Computed values

Task: estimate the GW (G0W0@PBE) result for cubic GaP.
Answer: theoretical band-gap energy 2.19 eV
Experiment gives it a band gap of 2.25 eV (p-type).

Task: estimate the DFT-PBE result for WTiO5 (space group I4mm).
Answer: theoretical band-gap energy 0.72 eV

Q: What does DFT (r2SCAN) give for InB2P3 (space group R3)?
A: The theoretical band-gap energy is 0.69 eV.

Task: estimate the PBEsol+D3 result for CaPb2I6 (space group P3m1).
Answer: theoretical band-gap energy 2.31 eV

Q: What does DFT-PBE give for NiCoRuGe6 (space group C2/m)?
A: The theoretical band-gap energy is 0.00 eV.

Task: estimate the DFT (r2SCAN) result for CoTi (space group Pm-3m) (-4.5% (001) biaxial strain) (remark: doubtful).
Answer: theoretical band-gap energy 0.00 eV
Measurements on unstrained CoTi (Pm-3m) find a band gap of 0 eV (a metal, no gap).

Task: estimate the DFT-PBE result for WNb5C3B3 (space group P3m1) (pressurized to 7.5 GPa).
Answer: theoretical band-gap energy 0.00 eV

Q: What does DFT (r2SCAN) give for BiLa2FeO6 (space group R-3) (-1.6% strain applied along the [1-100] axis)?
A: The theoretical band-gap energy is 0.65 eV.

Task: estimate the PBE+D3(BJ) result for 1T-TiTe2 (space group P-3m1) (+1% (0001) biaxial strain).
Answer: theoretical band-gap energy 0.00 eV
In the lab, unstrained TiTe2 (P-3m1) shows a band gap of 0 eV (metallic, no gap).

Task: estimate the AM05 result for TiZrBa2Se6 (space group Pmm2) (pressurized to 6 GPa).
Answer: theoretical band-gap energy 0.00 eV

Q: What does DFT-PBE give for AlAuCu2 (space group Fm-3m) (pressurized to 2.5 GPa)?
A: The theoretical band-gap energy is 0.00 eV.

Q: What does DFT-PBEsol give for a sheet of Ga4TeSeS2?
A: The theoretical band-gap energy is 1.38 eV.